Calculated properties

Ru3RhAl4 (Im-3m, No. 229) | DFT (r2SCAN) | DOS within ~0.2 eV of E_F: 0.654 states/eV per atom
Mg3Y2In3 (P-6m2, No. 187) | DFT (PBEsol) | DOS within ~0.2 eV of E_F: 0.652 states/eV per atom
MnCo3 (P4/mmm) | DFT (PBE) | DOS within ~0.2 eV of E_F: 1.186 states/eV per atom | Fermi velocity averaged over the Fermi surface: 2.056 10⁵ m/s | spin polarization near E_F: -27.55 % | maximum site-projected spin moment: 2.871 μB; vs experiment: Co0.75Mn0.25 (alloy, Fm-3m): ordered moment 0.6 μB (for Co, average moment)
Mo3Nb2VS12, sheet, +1.5% biaxial strain in its plane | DFT (PBE) | DOS within ~0.2 eV of E_F: 0.452 states/eV per atom | E(ε) − E(0): 6.045 meV atom⁻¹ | mean in-plane stress (σ_xx + σ_yy)/2 (negative in compression): 2.092 N/m
ZrNiSi2 (Pmn2_1, No. 31), under biaxial strain of -1.5% in the (010) plane, other dimensions fixed | DFT (PBEsol) | DOS within ~0.2 eV of E_F: 0.287 states/eV per atom | E(ε) − E(0): 8.261 meV atom⁻¹ | average in-plane stress (σ_xx + σ_yy)/2 (tensile > 0): -6.368 GPa
SbIn2Bi3 (P-6m2, No. 187) | DFT (PBE) (remark: doubtful) | DOS within ~0.2 eV of E_F: 0.610 states/eV per atom
antifluorite Mg2Pb | revPBE+D3(BJ) | DOS within ~0.2 eV of E_F: 0.116 states/eV per atom
Ga3AlN2P2 (Cm, No. 8), uniaxially strained by -2.4% along [010], zero transverse strain | DFT-LDA | DOS within ~0.2 eV of E_F: 0.048 states/eV per atom | E(ε) − E(0): 6.346 meV atom⁻¹ | uniaxial stress σ (positive in tension): -5.554 GPa
C15 ZrMn2 (Fd-3m) | DFT (PBE) | DOS within ~0.2 eV of E_F: 1.080 states/eV per atom | spin polarization near E_F: 41.88 % | maximum site-projected spin moment: 0.924 μB
MoAg (Cmmm), +2.4% biaxial strain in the (010) plane, other dimensions held | LAK | DOS within ~0.2 eV of E_F: 0.768 states/eV per atom | Fermi velocity averaged over the Fermi surface: 5.247 10⁵ m/s
Sn6PbSi3 (Cm, No. 8), in the unit cell of Sn6GeSi3 | revPBE | DOS within ~0.2 eV of E_F: 0.020 states/eV per atom
Co2PdPt (P2_1/m, No. 11) | DFT (PBEsol) | DOS within ~0.2 eV of E_F: 1.075 states/eV per atom | spin polarization near E_F: -67.42 % | maximum site-projected spin moment: 1.880 μB